First-principles data

Within PBEsol, hexagonal SnGaNi6 in P-6m2 (+1.2% isotropic strain within the (0001) plane) (remark: doubtful) is found to have a N(E) within ~0.2 eV of E_F of 0.820 states/eV per atom. hexagonal Fe2AsBr in P-6m2 was studied in PET-OMat-S (machine-learned potential), where its volume equals 17.9 Å^3/atom. Within WC, hexagonal V3Na2S6Te in P-62m (remark: doubtful: the average over energy may be far from the value at the Fermi level itself, and can even change the other way) is found to have a N(E) within ~0.4 eV of E_F of 0.423 states/eV per atom. monoclinic Fe5V2Li5O12 in C2 was studied in PBE+U, where its magnetic moment equals 0.38 Bohr magnetons per atom. Within PBE, orthorhombic tantalum pentoxide in Pmmn is found to have a direction-averaged hole mass m_h (harmonic mean) of 2.286 m₀. fluorite-type Ga2Pt in Fm-3m (cell parameters taken from PtAl2) was studied in LDA, where its N(E) within ~0.2 eV of E_F equals 0.373 states/eV per atom, its avg. Fermi velocity v_F equals 10.72 10⁵ m/s, its modulus of rigidity (Hill average) equals 22.04 GPa, its E_Hill equals 62.91 GPa, its C11 equals 163.4 GPa and its C12 equals 133.5 GPa. SiGe in P63/mmc was studied in PBEsol, where its modulus of rigidity (Hill average) equals 56.37 GPa, its E_Hill equals 137.4 GPa, its C11 equals 165.0 GPa, its C12 equals 47.47 GPa and its C13 equals 32.30 GPa. Within GFN1-xTB (tight binding), orthorhombic ordered Sn0.25Si0.75 in Fmm2 is found to have a bulk modulus K of 76 GPa. Within PBEsol, monoclinic ordered Mg0.5Zn0.5O in C2 (ε_[010] = -0.75%, uniaxial) is found to have an E_strain of 0.118 meV per atom and a σ (uniaxial, tension positive) of -0.382 GPa. When Te (P3121) is measured, the volume is 33.77 Å³/atom (diffraction). trigonal tellurium was studied in LDA, where its volume equals 31.0 Å^3/atom. Within LDA, monoclinic Zn4CdCaO6 in Cm (remark: doubtful: it includes the strain energy of another functional's geometry) is found to have an E_f of -1.72 eV/atom. As measured, unstrained AlSb (F-43m) has a Poisson's ratio of 0.268 (isotropic average of measured elastic constants), a longitudinal speed of sound of 4.85 km/s (298 K), a transverse speed of sound of 2.84 km/s and a Debye temperature of 292 K. aluminum antimonide (cell parameters taken from GaSb) was studied in r2SCAN+D3(BJ), where its isotropic Poisson ratio (VRH) equals 0.281, its longitudinal sound velocity v_l (polycrystalline) equals 4.986 km s⁻¹, its polycrystalline shear wave velocity equals 2.749 km s⁻¹ and its θ_D from the mean sound velocity equals 298.9 K. Within MS2, C11b tungsten disilicide is found to have a N(E) within ~0.2 eV of E_F of 0.080 states/eV per atom. Within GFN1-xTB (tight binding), rhombohedral ordered AlP0.5As0.5 in R3m (+1.5% isotropic strain within the (11-20) plane) is found to have an E_strain of 3.947 meV per atom and an avg. in-plane stress (+ = tension) of 1.938 GPa. Within PBE+D3(BJ), monoclinic WSnTiSe6 in Cm is found to have a volume of 21.9 Å^3/atom. PbFCl-type zirconium oxysulfide (-3.6% isotropic strain within the (110) plane) was studied in GLLB-SC, where its CBM effective mass equals 0.39 m₀. A 2D form of MoSeTe (isotropic in-plane strain of +3.6%) was studied in r²SCAN, where its CBM effective mass equals 0.46 m₀. Measurements on unstrained NaNbO3 (Pbcm) find a smallest direct gap of 4.45 eV (295 K, spectroscopic ellipsometry). orthorhombic sodium niobate in Pna21 (+1.5% isotropic strain within the (001) plane) was studied in PBE0@PBE, where its calculated minimum direct band gap equals 5.273 eV. Al3P2As in Imm2 was studied in GFN1-xTB (tight binding), where its modulus of rigidity (Hill average) equals 35.37 GPa, its E_Hill equals 90.70 GPa, its isotropic Poisson ratio (VRH) equals 0.282, its Vickers hardness (empirical model) equals 5.340 GPa, its longitudinal sound velocity v_l (polycrystalline) equals 6.436 km s⁻¹ and its polycrystalline shear wave velocity equals 3.545 km s⁻¹. In experiments on W0.5Mo0.5Se2 (monolayer, P63/mmc), the optical gap is 1.65 eV (monolayer, 12 K, photoluminescence). Within HSE06@PBE, hexagonal ordered W0.5Mo0.5Se2 in P-6m2 (+2% (0001) biaxial strain, out-of-plane dimension fixed) is found to have a calculated band-gap energy of 1.21 eV. rhombohedral ordered Mg0.6Zn0.4O in R-3m (under uniaxial strain of +3% in the [0001] direction, other dimensions fixed) was studied in PBEsol, where its average nearest-neighbor distance equals 2.130 Å, its min. Mg–1NN distance equals 2.120 Å and its longest center-to-vertex distance in the Mg coordination polyhedron equals 2.136 Å. Within PET-OMat-S (machine-learned potential), Ta2TiN3 in P-6 is found to have a volume of 11.2 Å^3/atom. orthorhombic Ni4PtCo4Fe3 in Pmm2 was studied in EAM (force field), where its modulus of rigidity (Hill average) equals 57.01 GPa, its E_Hill equals 153.7 GPa, its isotropic Poisson ratio (VRH) equals 0.348, its longitudinal sound velocity v_l (polycrystalline) equals 4.899 km s⁻¹, its polycrystalline shear wave velocity equals 2.368 km s⁻¹ and its θ_D from the mean sound velocity equals 352.7 K. When MgSnO3 (phase not stated) is measured, the optical gap is 3.38 eV (film, direct allowed, spray-deposited from 1:1 Mg:Sn solution, annealed at 500 C, Tauc plot). ilmenite-type MgSnO3 in R-3 was studied in RPBE, where its calculated band-gap energy equals 2.88 eV. Experiment gives NiCO3 (R-3c) an ordered moment of 1.9 μB (for Ni, at 4.5 K, by neutron diffraction, on a powder). Within mBJ, gaspéite (nickel carbonate) is found to have a highest spin moment of any atom of 1.822 Bohr magnetons. A 2D form of ordered W0.5Mo0.5S2 was studied in PBE, where its cell parameter a equals 3.186 Å, its length of lattice vector b equals 5.519 Å, its average nearest-neighbor distance equals 2.414 Å, its height difference Δz between the highest and lowest atoms equals 3.133 Å, its min. Mo–1NN distance equals 2.415 Å and its longest center-to-vertex distance in the Mo coordination polyhedron equals 2.421 Å. AgSbTi2O6 in R3 was studied in optB88-vdW, where its calculated band-gap energy equals 2.19 eV. Within PBEsol, rhombohedral AlInO3 in R3c (under uniaxial strain of +1.5% in the [1-100] direction, other dimensions fixed) (remark: doubtful) is found to have a direction-averaged hole mass m_h (harmonic mean) of 2.971 m₀. Within PBEsol, SnWO5 in Pmc21 (+2% biaxial strain in the (100) plane) is found to have a cell parameter a of 3.553 Å, a length of lattice vector b of 5.290 Å, a unit cell dimension c of 12.80 Å, a crystal density of 5.281 g/cc, an average nearest-neighbor distance of 1.861 Å and a longest center-to-vertex distance in the O coordination polyhedron of 2.041 Å. HfWO5 in Cc was studied in HSEsol, where its calculated band-gap energy equals 3.44 eV. In the lab, Cu (Fm-3m) at ambient pressure shows a volume of 11.81 Å³/atom (diffraction). Cu in Fm-3m (at 2.5 GPa) was studied in PET-MAD-S 1.6 (machine-learned potential), where its volume equals 11.3 Å^3/atom. Sn4GeSi3 in Pmm2 (+2.4% biaxial strain in the (010) plane, other dimensions held) was studied in GFN1-xTB (tight binding), where its E_strain equals 13.84 meV per atom and its avg. in-plane stress (+ = tension) equals 3.173 GPa.